First-principles data

Compound, Symmetry, System, measured, Functional, Remark, Result
HgZnSe2, "R3m, rhombohedral", "(11-20) surface, 8.3 Å thick layer", -, r2SCAN, -, theoretical band gap 1.41 eV
Sn2S3Se, "Pmn21, orthorhombic", "nanosheet, 2-layer-thick film", -, r2SCAN+D3(BJ), doubtful, electron affinity 5.18 eV
PtSeTe, Cm, "Sb substituting for Te (site 1 of 3), 1 in 9", -, LDA, doubtful: it includes the strain energy of another functional's geometry, substitutional energy 0.00 eV
HfSSe, "P21/m, monoclinic", "nanosheet, 1L", -, PET-OMat-S+D3(BJ) (machine-learned potential), -, cleaving energy 0.40 J m⁻²
VMo2NbO8, "Pmmm, orthorhombic", "Bi_Mo (site 1 of 2), Bi doping level: 25%", -, PBEsol, -, density of states N(E) averaged over approximately EF ± 0.4 eV 0.573 states/eV per atom; spin polarization near the Fermi level 27.74 %
Ti4S4Te3Se, -, nanosheet, -, LDA, doubtful: the cell and its end members may not have kept one structure, mixing energy relative to isostructural TiSSe and TiSTe sheets -4.004 meV/atom
Sn3CGe2, "P3m1, trigonal", "(11-20) surface, 4.1 Å thick layer", -, PBEsol, -, average nearest-neighbour interatomic distance 2.354 Å; extent of the slab's atomic coordinates along the surface normal 3.192 Å; minimum distance between any two atoms 2.074 Å
WMoSi4, "C2/m, monoclinic", -, -, LDA, -, lattice parameter a 8.421 Å; length of lattice vector b 3.187 Å; c lattice constant 6.374 Å; crystal density 8.224 g/cc; average nearest-neighbour interatomic distance 2.580 Å; β angle of the conventional unit cell 112.2 degrees
B2 RuSi, -, "neutral B_i, supercell of 32 atoms, under ruthenium-rich conditions", -, PET-OMAD-S (machine-learned potential), -, formation enthalpy 2.91 eV
Sc9B3InSn2, "P-3m1, trigonal", -, -, PBEsol, -, ΔHf -0.57 eV per atom
2H-NbS2, -, "nanosheet, 3-layer-thick film", "bulk NbS2 (P63/mmc): band gap 0 eV (a metal, no gap)", rSCAN, -, theoretical band gap 0.00 eV
ScInSb2Te6, -, "neutral In_Sb (site 1 of 2) in a sheet, supercell of 20 atoms", -, HSEsol, -, theoretical max. energy gap near EF 0.767 eV; theoretical E_gap (HOMO-LUMO) 0.767 eV